DFT results

| crystal | space group | functional | mean atomic volume [Å3/atom] | experiment |
|---|---|---|---|---|
| C20H42S2 | #2 | r²SCAN+rVV10 | 7.6 | - |
| InSiS3 | C2/m | r²SCAN+rVV10 | 21.9 | - |
| AuNi2MnN | #123 | r2SCAN | 11.6 | - |
| LaCa2Se3 | #164 | r²SCAN+rVV10 | 26.5 | - |
| SrBaSeF2 | #99 | r²SCAN+rVV10 | 26.1 | - |
| C6H4F2 (difluorobenzene) | #14 | r²SCAN+rVV10 | 9.8 | - |
| Li4Fe3Nb2V3O16 | P1 | r²SCAN+U | 10.4 | - |
| Ga20Ni11U4 | #12 | r2SCAN | 15.2 | volume = 15.38 Å³/atom (diffraction) |
| AmRa2K3O6 | #12 | r2SCAN | 20.0 | - |
| Fe2B7 | #55 | r2SCAN | 7.2 | - |
| AlYbB4 | #55 | r2SCAN | 9.9 | volume = 9.93 Å³/atom (298 K, diffraction) |
| NiZrB4 | #65 | r2SCAN | 8.9 | - |
| AlFeRh2 | #123 | r2SCAN | 13.2 | - |
| CuNi2Sc6 | #71 | r2SCAN | 19.1 | - |
| Np3CeO8 | #65 | r²SCAN+U | 13.4 | - |
| K2HgSe2O6 | #166 | r2SCAN | 16.5 | - |